Calculated properties

orthorhombic BaSrLa₄O₈ (Pmc2₁) by r2SCAN meta-GGA -> hydrostatic pressure coefficient of the energy gap -34.1 meV/GPa, computed V(dE_g/dV) 2.40 eV, computed slope of the minimum direct gap vs. ln(V/V0) 2.30 eV, B 70.2 GPa
orthorhombic CuMgPdO₄ (Imma) by r2SCAN meta-GGA -> hydrostatic pressure coefficient of the energy gap -6.8 meV/GPa, computed V(dE_g/dV) 1.07 eV, computed slope of the minimum direct gap vs. ln(V/V0) 0.69 eV, logarithmic derivative of the magnetic moment with respect to volume 0.03, B 157 GPa
monoclinic CsH₃Se₂O₈ (P2₁/c) by r2SCAN meta-GGA -> hydrostatic pressure coefficient of the energy gap 35.2 meV/GPa, computed V(dE_g/dV) -0.49 eV, computed slope of the minimum direct gap vs. ln(V/V0) -0.59 eV, B 13.9 GPa
trigonal Ag₂GaAlO₄ (P3̄m1) by r2SCAN meta-GGA -> hydrostatic pressure coefficient of the energy gap 17.0 meV/GPa, computed V(dE_g/dV) -2.78 eV, computed slope of the minimum direct gap vs. ln(V/V0) -4.57 eV, B 164 GPa
triclinic C₁₀H₁₈O₃ (P1̄) by r2SCAN+rVV10 -> hydrostatic pressure coefficient of the energy gap 17.1 meV/GPa, computed V(dE_g/dV) -0.21 eV, computed slope of the minimum direct gap vs. ln(V/V0) -0.17 eV, B 12.4 GPa
monoclinic Zn(IO₃)₂ (P2₁) by r2SCAN meta-GGA -> hydrostatic pressure coefficient of the energy gap -80.1 meV/GPa, computed V(dE_g/dV) 2.25 eV, computed slope of the minimum direct gap vs. ln(V/V0) 1.88 eV, B 28.1 GPa [experimental value: bulk modulus = 21.6 GPa (powder, high-pressure X-ray diffraction)]
triclinic Y₄Hf₃O₁₂ (P1̄) by r2SCAN meta-GGA -> hydrostatic pressure coefficient of the energy gap 14.1 meV/GPa, computed V(dE_g/dV) -2.45 eV, computed slope of the minimum direct gap vs. ln(V/V0) -3.26 eV, B 174 GPa
B8 MgTe by r2SCAN+rVV10 -> hydrostatic pressure coefficient of the energy gap 2.5 meV/GPa, computed V(dE_g/dV) -0.13 eV, computed slope of the minimum direct gap vs. ln(V/V0) -6.80 eV, B 51.8 GPa
triclinic KAsO₃ (P1̄) by r2SCAN meta-GGA -> hydrostatic pressure coefficient of the energy gap 24.7 meV/GPa, computed V(dE_g/dV) -0.56 eV, computed slope of the minimum direct gap vs. ln(V/V0) -0.56 eV, B 22.6 GPa
monoclinic Cu₂CdGeTe₃Se (Cm) by r2SCAN+rVV10 -> hydrostatic pressure coefficient of the energy gap 17.8 meV/GPa, computed V(dE_g/dV) -1.02 eV, computed slope of the minimum direct gap vs. ln(V/V0) -2.61 eV, B 57.0 GPa
Mn2InO5 (Pbam) by r2SCAN+U -> hydrostatic pressure coefficient of the energy gap 9.2 meV/GPa, computed V(dE_g/dV) -1.30 eV, computed slope of the minimum direct gap vs. ln(V/V0) -1.36 eV, logarithmic derivative of the magnetic moment with respect to volume 0.33, B 142 GPa
tetragonal CsRbS (P4/nmm) by r2SCAN+rVV10 -> hydrostatic pressure coefficient of the energy gap 116 meV/GPa, computed V(dE_g/dV) -2.05 eV, computed slope of the minimum direct gap vs. ln(V/V0) -2.11 eV, B 17.7 GPa
orthorhombic CaTiO₃ by r2SCAN meta-GGA -> hydrostatic pressure coefficient of the energy gap 10.1 meV/GPa, computed V(dE_g/dV) -1.94 eV, computed slope of the minimum direct gap vs. ln(V/V0) -1.94 eV, B 191 GPa [experimental value: bulk modulus = 176 GPa]
tetragonal Ba₄CaZr₅O₁₅ (I4̄2m) by r2SCAN meta-GGA -> hydrostatic pressure coefficient of the energy gap 17.8 meV/GPa, computed V(dE_g/dV) -2.78 eV, B 156 GPa
Ba2Sb2O5 (P21/c) by r2SCAN meta-GGA -> hydrostatic pressure coefficient of the energy gap -96.4 meV/GPa, computed V(dE_g/dV) 3.98 eV, computed slope of the minimum direct gap vs. ln(V/V0) 4.00 eV, B 41.3 GPa
rhombohedral YbAl₃(BO₃)₄ (R32) by r2SCAN meta-GGA -> hydrostatic pressure coefficient of the energy gap 20.3 meV/GPa, computed V(dE_g/dV) -3.99 eV, computed slope of the minimum direct gap vs. ln(V/V0) -3.99 eV, logarithmic derivative of the magnetic moment with respect to volume 0.04, B 196 GPa
BiSnSbO6 (P312) by r2SCAN meta-GGA -> hydrostatic pressure coefficient of the energy gap 12.2 meV/GPa, computed V(dE_g/dV) -1.69 eV, computed slope of the minimum direct gap vs. ln(V/V0) -1.49 eV, B 138 GPa
CaCrSi2O6 (C2/c) by r2SCAN+U -> hydrostatic pressure coefficient of the energy gap -22.9 meV/GPa, computed V(dE_g/dV) 2.27 eV, computed slope of the minimum direct gap vs. ln(V/V0) 2.39 eV, logarithmic derivative of the magnetic moment with respect to volume 0.10, B 99.0 GPa
Cd2Sb2O7 (Fd-3m) by r2SCAN meta-GGA -> hydrostatic pressure coefficient of the energy gap 43.4 meV/GPa, computed V(dE_g/dV) -7.74 eV, computed slope of the minimum direct gap vs. ln(V/V0) -7.49 eV, B 178 GPa
orthorhombic Ta₂Sb₂S₇ (Imm2) by r2SCAN+rVV10 -> hydrostatic pressure coefficient of the energy gap -38.8 meV/GPa, computed V(dE_g/dV) 0.55 eV, computed slope of the minimum direct gap vs. ln(V/V0) 0.39 eV, B 14.2 GPa
Tl2Ti4O9 (C2/m) by r2SCAN meta-GGA -> hydrostatic pressure coefficient of the energy gap -65.1 meV/GPa, computed V(dE_g/dV) 3.00 eV, B 46.0 GPa
MnV2Se2S2 (C2/m) by r2SCAN meta-GGA -> hydrostatic pressure coefficient of the energy gap -11.2 meV/GPa, computed V(dE_g/dV) 0.80 eV, computed slope of the minimum direct gap vs. ln(V/V0) 1.10 eV, logarithmic derivative of the magnetic moment with respect to volume 0.47, B 71.9 GPa
triclinic C₂₆H₂₂Bi₂Br₆S₄ (P1̄) by r2SCAN+rVV10 -> hydrostatic pressure coefficient of the energy gap -43.2 meV/GPa, computed V(dE_g/dV) 0.46 eV, computed slope of the minimum direct gap vs. ln(V/V0) 0.86 eV, B 10.7 GPa
trigonal Sr₃Se₂S (P3̄m1) by r2SCAN+rVV10 -> hydrostatic pressure coefficient of the energy gap -43.8 meV/GPa, computed V(dE_g/dV) 2.15 eV, computed slope of the minimum direct gap vs. ln(V/V0) 1.86 eV, B 49.1 GPa
CH3O4PZn (R-3) by r2SCAN+rVV10 -> hydrostatic pressure coefficient of the energy gap 79.0 meV/GPa, computed V(dE_g/dV) -3.29 eV, computed slope of the minimum direct gap vs. ln(V/V0) -3.26 eV, B 41.7 GPa
monoclinic Y₂BrCl₂ (C2/m) by r2SCAN+rVV10 -> hydrostatic pressure coefficient of the energy gap -24.3 meV/GPa, computed V(dE_g/dV) 0.87 eV, computed slope of the minimum direct gap vs. ln(V/V0) 0.42 eV, B 35.7 GPa
orthorhombic BaLu₂O₄ (Cmcm) by r2SCAN meta-GGA -> hydrostatic pressure coefficient of the energy gap -16.5 meV/GPa, computed V(dE_g/dV) 2.19 eV, computed slope of the minimum direct gap vs. ln(V/V0) 2.25 eV, B 133 GPa
hexagonal SiP₂O₇ (P6₃/m) by r2SCAN meta-GGA -> hydrostatic pressure coefficient of the energy gap 78.3 meV/GPa, computed V(dE_g/dV) -6.70 eV, computed slope of the minimum direct gap vs. ln(V/V0) -6.70 eV, B 85.5 GPa
monoclinic Na₃Cr(PO₄)₂ (C2/m) by r2SCAN+U -> hydrostatic pressure coefficient of the energy gap 29.1 meV/GPa, computed V(dE_g/dV) -2.63 eV, computed slope of the minimum direct gap vs. ln(V/V0) -2.61 eV, logarithmic derivative of the magnetic moment with respect to volume 0.07, B 90.3 GPa
triclinic V₅O₉ (P1) by r2SCAN+U -> hydrostatic pressure coefficient of the energy gap -19.8 meV/GPa, computed V(dE_g/dV) 3.96 eV, computed slope of the minimum direct gap vs. ln(V/V0) 3.94 eV, logarithmic derivative of the magnetic moment with respect to volume 0.24, B 201 GPa
rhombohedral Rb₄CaBr₆ (R3̄c) by r2SCAN+rVV10 -> hydrostatic pressure coefficient of the energy gap 150 meV/GPa, computed V(dE_g/dV) -2.41 eV, computed slope of the minimum direct gap vs. ln(V/V0) -2.38 eV, B 16.0 GPa
orthorhombic Li₂MgBr₄ (Cmmm) by r2SCAN meta-GGA -> hydrostatic pressure coefficient of the energy gap 73.5 meV/GPa, computed V(dE_g/dV) -1.62 eV, computed slope of the minimum direct gap vs. ln(V/V0) -1.62 eV, B 22.0 GPa